Calculated properties

orthorhombic CaPb2Zr3O9 in Cmmm, at 4.5 gigapascals
functional: PBEsol
volume: 13.7 Å³/atom

tetragonal TaTiRu2 in P4/mmm
functional: PET-OMat-S (machine-learned potential)
volume: 15.3 Å³/atom

orthorhombic ordered In0.25Ga0.75P0.5Sb0.5 in Cmm2, +3% [100] uniaxial strain
functional: N12
volume: 25.6 Å³/atom

tetragonal BeZnGe2As4 in I-42m
functional: PBEsol
volume: 21.0 Å³/atom

trigonal In3Ga2BSb6 in P3m1
functional: SG4
volume: 29.6 Å³/atom

hexagonal RbPuCO5 in P63/mmc
functional: MACE-MPA-0 (machine-learned potential)
volume: 16.5 Å³/atom

monoclinic Ti2CoNiSi4 in Pm
functional: PBEsol
volume: 12.6 Å³/atom

monoclinic ordered In0.4Ga0.6P0.8As0.2 in Cm
functional: HSE06
volume: 22.8 Å³/atom

trigonal ordered MoS0.5SeTe0.5 in P3m1, +2% equibiaxial strain in (0001)
functional: r²SCAN+rVV10
volume: 21.7 Å³/atom

D019 Ti3In in P63/mmc, -1% biaxial strain in the (0001) plane
functional: r²SCAN
volume: 17.7 Å³/atom

monoclinic TiSnSe2Te2 in P2/m
functional: rVV10
volume: 28.2 Å³/atom

monoclinic TiPtAg2 in P21/m
functional: PET-OMat-S (machine-learned potential)
volume: 16.7 Å³/atom

hexagonal YRu3AlSn in P63/mmc, +3.6% equibiaxial strain in (0001)
functional: MACE-MPA-0 (machine-learned potential)
volume: 18.8 Å³/atom

trigonal Mn9Cd3CN2 in P-3m1
functional: PBEsol
volume: 11.4 Å³/atom

Rh in Fm-3m, -1.2% uniaxial strain along [111]
functional: MEAM (force field)
volume: 13.6 Å³/atom
experimental value: unstrained Rh (Fm-3m): volume = 13.75 Å³/atom (diffraction)

Hf2MnNi3 in R-3m, spins parallel
functional: r²SCAN
volume: 14.0 Å³/atom

monoclinic C9H6CrO3 ((benzene)tricarbonylchromium) in P21/m
functional: LDA
volume: 10.0 Å³/atom
experimental value: volume = 11.10 Å³/atom (100 K, diffraction)

rhombohedral Ca2MgRhO6 in R-3
functional: PET-OMat-S (machine-learned potential)
remark: not the ground state
volume: 11.8 Å³/atom

ε-iron carbide, -1.5% equibiaxial strain in (0001)
functional: PET-OMat-S (machine-learned potential)
volume: 9.9 Å³/atom
experimental value: unstrained Fe3C (Pnma): volume = 9.66 Å³/atom (20 K, diffraction)

tetragonal Ti3HfCN3 in P4/mmm, +3% [110] uniaxial strain
functional: PET-OMat-S (machine-learned potential)
volume: 10.5 Å³/atom

tetragonal Cu8Ga in I4/mmm, -1% [001] uniaxial strain
functional: r²SCAN
volume: 11.8 Å³/atom

monoclinic C18H10Cl2Sb2O4 in P21/c
functional: rVV10
volume: 11.8 Å³/atom

tetragonal TiMoCo3Pt3 in P-4m2
functional: r²SCAN
remark: doubtful
volume: 13.7 Å³/atom

Ca2Au4GaGe3 in P-4m2, at 4 GPa
functional: PET-OMat-S (machine-learned potential)
volume: 20.1 Å³/atom

CdHg2S2Se in R3m, -0.75% biaxial strain in the (0001) plane
functional: r²SCAN+D4
volume: 26.6 Å³/atom

rhombohedral RbYbSe2 in R-3m, -1% equibiaxial strain in (0001)
functional: MACE-MPA-0 (machine-learned potential)
remark: doubtful: it relaxed to a cell whose proportions differ from the given one's by over 8%
volume: 32.9 Å³/atom

orthorhombic W2VTaS8 in Imm2
functional: rev-vdW-DF2
volume: 18.1 Å³/atom

RbMg4PAs2 in P4/mmm
functional: r²SCAN
volume: 25.4 Å³/atom

tetragonal HfSc2Zn3 in P4/mmm
functional: HSE06
volume: 18.5 Å³/atom

monoclinic NpSi2 (neptunium disilicide) in C2/c, +1% equibiaxial strain in (010)
functional: PBEsol
volume: 17.9 Å³/atom

monoclinic IrCu3 in C2/m, -1% equibiaxial strain in (001)
functional: PBEsol
volume: 12.2 Å³/atom

BaAl in P-1
functional: PBEsol
volume: 33.9 Å³/atom